According to DFT (r2SCAN), a substitutional Fe impurity at the Zn site (Fe$_{\mathrm{Zn}}$) (site 1 of 5) in CdZn$_{5}$O$_{6}$ in P3m1 (on 1 of 15 sublattice sites) (remark: doubtful: it includes the strain energy of another functional's geometry) has a substitutional energy of 0.43 eV. At the DFT (PBE) level, Al12Mo2WTi in P-1, No. 2 shows a density of 5.057 g/cc, a nearest-neighbor distance averaged over all atoms of 2.674 Å, a cell length a of 4.996 Å, a unit cell dimension b of 7.291 Å, a c-axis lattice parameter of 7.422 Å and a mean separation ⟨d⟩ between titanium and its 12 closest neighbors of 2.801 Å. At the hybrid DFT (HSE06) level, BaPbSr$_{2}$Ti$_{4}$O$_{12}$ in P4/mmm (remark: doubtful: it includes the strain energy of another functional's geometry) shows a mixing energy relative to BaSrTi$_{2}$O$_{6}$ and PbSrTi$_{2}$O$_{6}$ in the P4/mmm structure of 0.733 meV/atom. According to DFT (r2SCAN), a neutral Ge vacancy defect (Vac$_{\mathrm{Ge}}$) in ordered CdSn$_{0.5}$Ge$_{0.5}$O$_{3}$ in R3 (40-atom cell, μ$_{i}$ = μ$_{i}$(pure element)) has a formation enthalpy of 12.12 eV. According to DFT-LDA, Sc$_{2}$Ge$_{2}$S$_{5}$ in P$\bar{3}$m1 has a theoretical direct band gap of 0.824 eV. At the DFT-LDA level, Si5C3Ge2 in C2 (remark: doubtful: it includes the strain energy of another functional's geometry) shows a formation enthalpy of 0.11 eV per atom. At the PET-OMat-S+D3(BJ) (machine-learned potential) level, a neutral In-on-Al antisite (site 2 of 4) in InGaAl4N6 in Cm (36-atom cell, from the pure elements) shows a formation enthalpy of 3.45 eV. According to hybrid DFT (HSE06), ordered Zr$_{0.5}$Ti$_{0.5}$O$_{2}$ (010) in Pc (thickness t = 14.9 Å) has a theoretical direct band gap of 4.726 eV. As measured, bulk Zr0.5Ti0.5O2 (alloy, Pbcn) has a band gap of 3.65 eV (diffuse reflectance at room temperature). At the DFT (PBEsol) level, a neutral As vacancy defect (Vac$_{\mathrm{As}}$) (site 2 of 5) in In$_{7}$P$_{2}$As$_{5}$ in R3m (42-atom cell, μ$_{i}$ = μ$_{i}$(pure element)) shows a formation enthalpy of 2.42 eV. According to DFT (r2SCAN), a neutral C vacancy defect (Vac$_{\mathrm{C}}$) (next to 3 Al and 3 Zn) in ZnAl$_{3}$C$_{3}$ in R3m (28-atom cell, μ$_{i}$ = μ$_{i}$(pure element)) has a formation enthalpy of -1.29 eV. At the rev-vdW-DF2 level, a sheet of GeSb2Te4 in R3m (1 layer) (remark: doubtful) shows an ionization energy of 5.20 eV. According to DFT (r2SCAN), a two-dimensional crystal of SnPt$_{2}$S$_{2}$Se$_{4}$ has an ionization energy of 6.26 eV. At the DFT-LDA level, ordered Hf$_{0.25}$Zr$_{0.25}$Ti$_{0.5}$GeSi in C222 (remark: doubtful: it includes the strain energy of another functional's geometry) shows a formation enthalpy of -0.56 eV per atom. According to SevenNet-0 (machine-learned potential), NaCl-type SrS (110) (thickness t = 16.9 Å) has a specific surface energy of 0.77 J/m². At the SevenNet-0 (machine-learned potential) level, Cs$_{4}$Sn$_{3}$PbF$_{12}$ in Im$\bar{3}$m shows a bulk modulus of 43 GPa. At the SevenNet-0 (machine-learned potential) level, Ga$_{2}$AlP$_{2}$As (010) in Cm (thickness t = 3.9 Å) shows a specific surface energy of 0.57 J/m². At the DFT (PBE) level, a neutral Ni vacancy defect (Vac$_{\mathrm{Ni}}$) (site 1 of 2) in Ni$_{3}$Fe in I4/mmm (cell size N$_{atoms}$ = 32) shows a mean outward displacement of first-shell atoms from the defect site of -0.025 Å and a maximum host-atom displacement of 0.055 Å. At the DFT (PBE) level, cinnabar-type CdTe (10$\bar{1}$0) (thickness t = 5.2 Å) shows a theoretical bandgap of 1.23 eV. As measured, bulk CdTe (F-43m) has a band gap of 1.51 eV (single crystal, 300 K, optical absorption). According to DFT (PBE), ordered Mg$_{3}$Ga$_{0.5}$Al$_{1.5}$O$_{6}$ in Cm has an atomic volume of 11.0 Å^3/atom. At the DFT (r2SCAN) level, a substitutional Ga impurity at the Sn site (Ga$_{\mathrm{Sn}}$) in ordered Sn$_{0.5}$Ge$_{0.5}$BrI in P2/m (on 1 of 4 sublattice sites) (remark: doubtful: it includes the strain energy of another functional's geometry) shows a substitutional energy of 0.75 eV. At the DFT (PBEsol) level, BPC$_{2}$ (110) in P222$_{1}$ (thickness t = 5.7 Å) shows an electron affinity χ of 4.59 eV. At the DFT (PBEsol) level, NbAs$_{2}$ (110) in I4/mmm (thickness t = 12.0 Å) shows a nearest-neighbor distance averaged over all atoms of 2.653 Å, a distance between the top and bottom atomic planes of the slab of 9.836 Å and a min. internuclear distance of 2.567 Å. According to HSEsol, ordered Hg$_{0.5}$Zn$_{0.5}$S (11$\bar{2}$0) in P3m1 (thickness t = 7.9 Å) has an electron affinity χ of 4.11 eV. At the DFT (PBEsol) level, a neutral Zn vacancy defect (Vac$_{\mathrm{Zn}}$) (next to 3 S and 1 Te) in ordered ZnS$_{0.5}$Te$_{0.5}$ in P3m1 (cell size N$_{atoms}$ = 36) shows a mean outward displacement of first-shell atoms from the defect site of -0.011 Å and a maximum host-atom displacement of 0.315 Å.